Simulation summary

monoclinic MgP$_{2}$TiTe$_{6}$ in C2 by rev-vdW-DF2 (remark: not the ground state) → density of states at the Fermi level 0.571 states/eV per atom, spin polarisation near the Fermi level 44.09 %, largest spin moment on one atom 0.375 μB
tetragonal ordered Ge$_{0.25}$Si$_{0.75}$ in P$\bar{4}$m2 by PET-MAD-S 1.6 (machine-learned potential) (remark: without LO-TO splitting) → top optical phonon 490 cm⁻¹ [lab value: Ge0.25Si0.75 (diamond-type random alloy, Fd-3m): highest zone-centre phonon = 502 cm⁻¹ (film, 300 K, Raman scattering)]
orthorhombic ordered Sn$_{0.5}$Ge$_{0.5}$OS in Cmmm by PBE+D3 (remark: doubtful) → density of states within about 0.2 eV of the Fermi level 0.157 states/eV per atom
rhombohedral ordered LuGa$_{0.5}$Al$_{0.5}$O$_{3}$ in R3 by DFT-PBEsol → mean electron mass 0.36 electron masses
WRu in P4/mmm by DFT (r2SCAN) → density of states within about 0.2 eV of the Fermi level 0.936 states/eV per atom, mean Fermi velocity 6.184 10⁵ m/s
TiPtSe$_{2}$Te$_{2}$, freestanding sheet by DFT-PBEsol (remark: doubtful) → work function 4.3 eV
hexagonal Sc$_{2}$BiAlO$_{6}$ in P$\bar{6}$m2 by DFT (r2SCAN) → energy of formation -2.7 eV per atom
monoclinic TiSiN$_{2}$O in Cm by DFT (LDA) → hole mass (harmonic mean over directions) 1.333 m_e